compound & space group & case & theory & remark & result & experiment \\
\hline
CoAl$_{2}$O$_{4}$ & Fd$\bar{3}$m, No. 227 & Au substitutional on Co, site fraction 1/4 & HSE06 & - & computed largest gap near E$_{F}$ 3.013 eV; computed energy separation between the highest filled and lowest empty states 0.000 eV; total spin magnetic moment of the cell 2.001 Bohr magnetons; maximum local spin moment 2.691 Bohr magnetons & CoAl2O4 (Fd-3m): band gap = 3.9 eV (powder, nanostructure, diffuse reflectance) \\
elpasolite Cs$_{2}$LiYCl$_{6}$ & - & - & HSEsol & - & computed largest gap near E$_{F}$ 6.291 eV; computed energy separation between the highest filled and lowest empty states 6.291 eV & band gap = 7.5 eV (estimate from optical spectroscopy) \\
CdZn$_{2}$S$_{3}$ & R3, No. 146 & P substitutional on S (site 4 of 4), site fraction 1/12 & PBE & - & computed largest gap near E$_{F}$ 1.421 eV; computed energy separation between the highest filled and lowest empty states 0.000 eV & - \\
MgCd$_{4}$ZnTe$_{6}$ & Cm, No. 8 & - & PBE & - & computed largest gap near E$_{F}$ 0.839 eV; computed energy separation between the highest filled and lowest empty states 0.839 eV & - \\
Tl3AsSe3 & R3m & neutral As-on-Se antisite, 28-atom cell & r²SCAN & - & computed largest gap near E$_{F}$ 0.404 eV; computed energy separation between the highest filled and lowest empty states 0.058 eV & undoped Tl3AsSe3 (R3m): band gap = 1.3 eV \\
ordered ZnS$_{0.5}$Se$_{0.5}$ & R3m, No. 160 & - & r²SCAN & - & computed largest gap near E$_{F}$ 2.035 eV; computed energy separation between the highest filled and lowest empty states 2.035 eV & - \\
Cu$_{2}$AlGaSe$_{4}$ & I$\bar{4}$, No. 82 & neutral antisite Ga on the Al sublattice, 40-site supercell & r²SCAN & - & computed largest gap near E$_{F}$ 0.893 eV; computed energy separation between the highest filled and lowest empty states 0.893 eV & undoped CuAl0.5Ga0.5Se2 (alloy): band gap = 2.21 eV (single crystal, 10 K, from A exciton series, wavelength-modulated reflectivity) \\
Cd5HgS6 & P3m1 & neutral S vacancy (site 2 of 6), 36-atom cell & HSE06@PBE & - & computed largest gap near E$_{F}$ 1.759 eV; computed energy separation between the highest filled and lowest empty states 1.759 eV & - \\
AlSb & P3m1, No. 156 & with +0.8% equibiaxial strain applied parallel to (0001) & LDA & - & computed largest gap near E$_{F}$ 0.845 eV; computed energy separation between the highest filled and lowest empty states 0.845 eV & unstrained AlSb (F-43m): band gap = 1.58 eV (indirect) \\
HfZr3O8 & Pmm2 & neutral Hf-on-Zr antisite (site 1 of 2), 24-atom cell & PBE0@PBE & - & computed largest gap near E$_{F}$ 6.922 eV; computed energy separation between the highest filled and lowest empty states 6.922 eV & - \\
Ag$_{3}$CuI$_{4}$ & P$\bar{4}$3m, No. 215 & neutral H in an interstitial position, 32-site supercell & HSE06 & - & computed largest gap near E$_{F}$ 1.599 eV; computed energy separation between the highest filled and lowest empty states 0.714 eV; total spin magnetic moment of the cell 1 Bohr magnetons; maximum local spin moment 0.107 Bohr magnetons & - \\
CdZnSe2 & P-4m2 & under +3% of biaxial strain in the (001) plane & HSE06@PBE & - & computed largest gap near E$_{F}$ 1.697 eV; computed energy separation between the highest filled and lowest empty states 1.697 eV & unstrained CdZnSe2 (alloy, F-43m): band gap = 2.1 eV (experimental value quoted from Adachi's 2009 compilation) \\
CdInAlO$_{4}$ & R3m, No. 160 & Sn substitutional on Al, site fraction 1/4 & BLYP & - & computed largest gap near E$_{F}$ 0.696 eV; computed energy separation between the highest filled and lowest empty states 0.000 eV & - \\
ordered Ge$_{0.2}$Si$_{0.8}$C & R3m, No. 160 & - & r²SCAN & - & computed largest gap near E$_{F}$ 1.895 eV; computed energy separation between the highest filled and lowest empty states 1.895 eV & - \\
α-B & R-3m & - & r²SCAN & - & computed largest gap near E$_{F}$ 1.598 eV; computed energy separation between the highest filled and lowest empty states 1.598 eV & B (phase not stated): band gap = 1.55 eV (298 K) \\
GeSn$_{2}$N$_{4}$ & Pm, No. 6 & C substitutional on N (site 8 of 8), site fraction 1/16 & HSE06@PBE & - & computed largest gap near E$_{F}$ 1.409 eV; computed energy separation between the highest filled and lowest empty states 1.409 eV; total spin magnetic moment of the cell 1 Bohr magnetons; maximum local spin moment 0.247 Bohr magnetons & - \\
Hf$_{3}$SSe$_{5}$ & P3m1, No. 156 & - & PBE0 & - & computed largest gap near E$_{F}$ 1.621 eV; computed energy separation between the highest filled and lowest empty states 1.621 eV & - \\
ordered Sn$_{0.5}$Ge$_{0.5}$S & Pmn2$_{1}$, No. 31 & Se substitutional on S (next to 3 Sn), site fraction 1/16 & PBE & - & computed largest gap near E$_{F}$ 0.703 eV; computed energy separation between the highest filled and lowest empty states 0.703 eV & - \\
Mg$_{5}$ZnSe$_{6}$ & Cmmm, No. 65 & - & r²SCAN & - & computed largest gap near E$_{F}$ 1.105 eV; computed energy separation between the highest filled and lowest empty states 1.105 eV & - \\
YSc$_{2}$InN$_{4}$ & I4/mmm, No. 139 & Pb substitutional on Sc, site fraction 1/8 & PBEsol & doubtful: the moment doesn't fit the electron count, so bands are partly filled on this k-mesh & computed largest gap near E$_{F}$ 0.247 eV; computed energy separation between the highest filled and lowest empty states 0.000 eV & - \\
TlSe-type TlInTe$_{2}$ & - & - & PBEsol0 & - & computed largest gap near E$_{F}$ 1.783 eV; computed energy separation between the highest filled and lowest empty states 1.783 eV & band gap = 0.86 eV (indirect) \\
Sr$_{4}$SiIBr$_{3}$ & P$\bar{4}$3m, No. 215 & neutral vacant Sr site, 36-site supercell & HSE03 & doubtful: the step to a band edge, which was taken from another method's bands, may not hold here & computed largest gap near E$_{F}$ 0.542 eV; computed energy separation between the highest filled and lowest empty states 0.043 eV & - \\
InGaZnO$_{4}$ & R3m, No. 160 & Cd substitutional on Ga, site fraction 1/4 & PBE & - & computed largest gap near E$_{F}$ 0.863 eV; computed energy separation between the highest filled and lowest empty states 0.000 eV & undoped InGaZnO4 (R-3m): band gap = 3.5 eV (single crystal) \\
beta-MgCl$_{2}$ & P$\bar{3}$m1, No. 164 & Au substitutional on Mg, site fraction 1/9 & HSE06@PBE & - & computed largest gap near E$_{F}$ 2.806 eV; computed energy separation between the highest filled and lowest empty states 1.418 eV; total spin magnetic moment of the cell 1 Bohr magnetons; maximum local spin moment 0.440 Bohr magnetons & undoped MgCl2 (R-3m): band gap = 9.2 eV \\
BiSbSeTe$_{2}$ & Cm, No. 8 & - & PBE0 & - & computed largest gap near E$_{F}$ 1.037 eV; computed energy separation between the highest filled and lowest empty states 1.037 eV & - \\
RuS$_{2}$ & Pnnm, No. 58 & - & PBEsol & - & computed largest gap near E$_{F}$ 0.765 eV; computed energy separation between the highest filled and lowest empty states 0.765 eV & RuS2 (pyrite, Pa-3): band gap = 1.3 eV (indirect, approximate, optical absorption) \\
LiMnNbO$_{4}$ & P4$_{3}$22, No. 95 & - & HSE06 & - & computed largest gap near E$_{F}$ 3.656 eV; computed energy separation between the highest filled and lowest empty states 3.656 eV; maximum local spin moment 4.547 Bohr magnetons & - \\
SrTiGeO$_{5}$ & P2$_{1}$/c, No. 14 & neutral vacant Sr site, 32-site supercell & HSE06+D3(BJ)-ATM & - & computed largest gap near E$_{F}$ 2.457 eV; computed energy separation between the highest filled and lowest empty states 1.770 eV; maximum local spin moment 0.676 Bohr magnetons & - \\
MoWS2Te2 & P3m1 & neutral Te-on-S antisite (next to 3 Mo), 24-atom cell & r2SCANh & - & computed largest gap near E$_{F}$ 0.919 eV; computed energy separation between the highest filled and lowest empty states 0.919 eV & - \\
Al$_{3}$PAs$_{2}$ & Imm2, No. 44 & Te substitutional on P, site fraction 1/5 & PBE & - & computed largest gap near E$_{F}$ 1.484 eV; computed energy separation between the highest filled and lowest empty states 0.000 eV & - \\
ordered ZnS$_{0.75}$Se$_{0.25}$ & Amm2, No. 38 & - & PBE & - & computed largest gap near E$_{F}$ 1.614 eV; computed energy separation between the highest filled and lowest empty states 1.614 eV & - \\
β-Si$_{3}$N$_{4}$ & - & C substitutional on N (site 1 of 2), site fraction 1/24 & PBE & - & computed largest gap near E$_{F}$ 2.609 eV; computed energy separation between the highest filled and lowest empty states 1.064 eV & undoped Si3N4 (amorphous): band gap = 5.0 eV (stoichiometric) \\